Fr2RbYbF6 [Fm-3m] by r2SCAN -> electrons per atom (filled shells, F 2p) 5.7, band centre from the valence band top (filled shells, F 2p) -2.90 eV
monoclinic BiInLa4 [C2/c, #15] by r2SCAN -> elastic constant (C46) -1.5 GPa
orthorhombic ZnDyCsS3 [Cmcm, #63] by HSE06 (remark: 4f levels left out) -> calculated least direct gap 3.67 eV; vs experimental value: band gap = 3.84 eV
orthorhombic Ga2TaZr [Pnma, #62] by r2SCAN -> electrons per atom (filled shells, Ga 4p) 2.3, band centre from the Fermi level (filled shells, Ga 4p) -3.13 eV
Mg2Pd2Si3 [C2/m] by r2SCAN -> absorption of a small sphere in water (400 to 700 nm) 15 μm²/μm³, absorption of a small sphere in water (700 to 1350 nm) 5.8 μm²/μm³
monoclinic Zn3Pt2Ni2 [C2/m, #12] by r2SCAN -> energy of formation -0.34 eV/atom
Dy3CoAlS7 [P63] by HSE06 (remark: 4f levels left out) -> calculated band gap 1.85 eV
SrPdPt2Ga2 [P-3m1] by r2SCAN -> plasma frequency 5.72 eV, rms Fermi velocity 7.76 ×10⁵ m/s, resistivity times mean free path 12.4 ×10⁻¹⁶ Ω m², lowest plasma frequency 3.98 eV, highest plasma frequency 6.42 eV, resistivity times mean free path along best axis 10.2 ×10⁻¹⁶ Ω m²
rhombohedral Y5La3S8 [R-3m, #166] by r2SCAN -> electrons per atom (filled shells, La 5d) 2.2, electrons per atom (filled shells, La 4f) 0.2, band centre from the Fermi level (filled shells, La 4f) -2.46 eV, electrons per atom (filled shells, Y 4d) 2.1, electrons per atom (filled shells, S 3p) 4.6, band centre from the Fermi level (filled shells, S 3p) -5.20 eV
rhombohedral Zn4NaAs3 [R-3m, #166] by r2SCAN -> mean electron mass 0.26 m_e
MgGa6Sn [Amm2] by r2SCAN -> electrons per atom (filled shells, Ga 4s) 1.3, band centre from the Fermi level (filled shells, Ga 4s) -5.41 eV, electrons per atom (filled shells, Ga 4p) 1.9, band centre from the Fermi level (filled shells, Ga 4p) -4.03 eV, electrons per atom (filled shells, Sn 5s) 1.5, band centre from the Fermi level (filled shells, Sn 5s) -6.59 eV
Sc2ZnGe2 [P4/mbm] by r2SCAN -> shear modulus 60.5 GPa, Young's modulus 150 GPa, Poisson ratio 0.24, density 5.51 g/cm³, hydrostatic bulk modulus 94.5 GPa, universal anisotropy index 0.71